Simulation summary

When orthorhombic GaAlSe3 in No. 36 (+2% uniaxial strain along [001]) is calculated with DD-RSH-CAM, the calculated smallest direct gap is 1.985 eV.

When C2H6Br2SSe in P21/c (at 1.5 GPa) is calculated with rVV10 (remark: without LO-TO splitting), the top zone-centre optical mode is 3100 cm⁻¹.

We ran MACE-MPA-0 (machine-learned potential) on orthorhombic Zn2Cd2SeTe3 in No. 38 and found that its G_Hill is 16.23 GPa, its Hill-averaged Young's modulus is 43.09 GPa, its Poisson's ratio (Voigt–Reuss–Hill average) is 0.327, its isotropic aggregate VP is 3.424 km/s, its transverse acoustic velocity vT in polycrystalline form is 1.735 km/s and its Debye temperature ΘD from the average sound velocity is 183.4 K.

We ran hybrid DFT (HSE06) on Rb3KCu2As2 in Pm and found that its average electron effective mass is 0.26 m0.

We ran PET-OMat-S (machine-learned potential) on tetragonal FeIrPdMn in No. 119 and found that its softest optical mode frequency at q = 0 (negative if unstable) is 105.7 cm⁻¹.

When monoclinic Cu2ZnSi2 in No. 12 (+1% biaxial strain in the (001) plane) is calculated with HSEsol, the mean atomic volume is 15 A^3/atom.

We ran DFT (r2SCAN) on SrRh2O6 in P-31m and found that its length of lattice vector a is 5.192 Å, its c-axis lattice parameter is 5.341 Å, its ρ is 5.187 g/cm^3 and its average nearest-neighbor distance ⟨dNN⟩ is 2.014 Å.

We ran hybrid DFT (HSE06) on cubic Zr4Cu3Ni5Sn4 in No. 215 (remark: doubtful: it includes the strain energy of another functional's geometry) and found that its ΔHf is -0.5 eV atom⁻¹.

When trigonal PbZn5Se2Te4 in No. 156 is calculated with hybrid DFT (HSE06), the mean atomic volume is 29 A^3/atom.

We ran hybrid DFT (HSE06) on monoclinic CuNb2O6 in No. 12 (remark: not the ground state) and found that its largest on-site spin moment is 0.786 Bohr magnetons.

We ran M06-HF on Mg2C in Fm-3m (+2% uniaxial strain along [111]) and found that its calculated smallest direct gap is 6.055 eV.

We ran DFT-PBEsol on monoclinic InCrO2 in No. 12 (+1.5% biaxial strain in the (010) plane) and found that its density of states within about 0.4 eV of the Fermi energy is 0.409 states/eV per atom, its largest on-site spin moment is 2.642 Bohr magnetons, its strain-induced change in total energy is 4.541 meV/atom and its direction-averaged in-plane stress σip (positive for tension) is 3.812 GPa.

We ran DFT-PBEsol on hexagonal Pd2AgCu2In in No. 187 (at 12 GPa) and found that its mean atomic volume is 14 A^3/atom.

We ran SOGGA on Nb3Ta2W3 in Immm and found that its density of states within about 0.2 eV of the Fermi energy is 0.831 states/eV per atom.

When wurtzite ZnO is calculated with DFT (LDA), the mean atomic volume is 11 A^3/atom. In the lab, ZnO (P63mc) shows a volume of 11.80 Å³/atom (diffraction).

When FeSbTe in P21/c (+1.5% uniaxial strain along [100]) is calculated with hybrid DFT (HSE06), the mean atomic volume is 20 A^3/atom.

We ran DFT (r2SCAN) on cubic Pt7Cu in No. 225 and found that its ΔHf is -0.1 eV atom⁻¹.

We ran hybrid DFT (HSE06) on orthorhombic CdAlNO in No. 26 and found that its ρ is 5.502 g/cm^3, its average nearest-neighbor distance ⟨dNN⟩ is 1.923 Å, its length of lattice vector a is 3.222 Å, its cell length b is 5.999 Å, its c-axis lattice parameter is 5.291 Å and its avg. NN distance at the Cd site (4 neighbors) is 2.261 Å.

When monoclinic Ag2SiTe3 in No. 8 is calculated with PET-MAD-S 1.6 (machine-learned potential), the mean atomic volume is 31 A^3/atom.

We ran r²SCAN+D3(BJ) on triclinic Ga2Te2ClBr in No. 1 (P1 order) and found that its mean atomic volume is 32 A^3/atom.

We ran PET-OMat-S (machine-learned potential) on trigonal CoPt2In3 in No. 164 and found that its mean atomic volume is 18 A^3/atom.

When C4H3Cl2NS in P21/c (at 6 GPa) is calculated with PET-OMAD-S+D3(BJ) (machine-learned potential), the softest optical mode frequency at q = 0 (negative if unstable) is 40.37 cm⁻¹.

We ran optB88-vdW on hexagonal Co10CuPd in No. 187 and found that its net spin moment is 1.3 μ_B/atom.

We ran DSH on monoclinic C6Cl4O2 in No. 14 and found that its calculated smallest direct gap is 4.420 eV.

When Fe4Pt3Ni in Pmmm is calculated with DFT-PBEsol, the net spin moment is 1.6 μ_B/atom.

When monoclinic Ba3Al2In4 in No. 12 (at 1.5 GPa) is calculated with hybrid DFT (HSE06), the density of states within about 0.2 eV of the Fermi energy is 0.371 states/eV per atom.

When Y2PtPd3 in R-3m is calculated with DFT (r2SCAN), the ρ is 10.28 g/cm^3, the average nearest-neighbor distance ⟨dNN⟩ is 2.848 Å, the length of lattice vector a is 5.376 Å, the c-axis lattice parameter is 13.39 Å and the avg. NN distance at the Pt site (6 neighbors) is 2.719 Å.

When Sc5Cu4Al in P4/mmm is calculated with DFT-PBEsol, the second-order elastic constant C33 is 127.9 GPa, the second-order elastic constant C44 is 61.02 GPa, the Poisson's ratio (Voigt–Reuss–Hill average) is 0.297, the isotropic aggregate VP is 5.558 km/s, the transverse acoustic velocity vT in polycrystalline form is 2.986 km/s and the Debye temperature ΘD from the average sound velocity is 385.9 K.

We ran r²SCAN+rVV10 on BaMg2Ag3 in P4/mmm and found that its ΔHf is -0.1 eV atom⁻¹.

When rhombohedral VFe4AlSi2 in No. 166 (R-3m order with 50% unlike pairs) is calculated with DFT (r2SCAN), the ρ is 6.929 g/cm^3, the average nearest-neighbor distance ⟨dNN⟩ is 2.369 Å, the length of lattice vector a is 3.924 Å and the c-axis lattice parameter is 38.55 Å.

We ran PET-OMat-S (machine-learned potential) on tetragonal Fe5GaAl2 in No. 139 and found that its mean atomic volume is 12 A^3/atom.

When TiCuNiGa in F-43m is calculated with LAK, the mean atomic volume is 13 A^3/atom.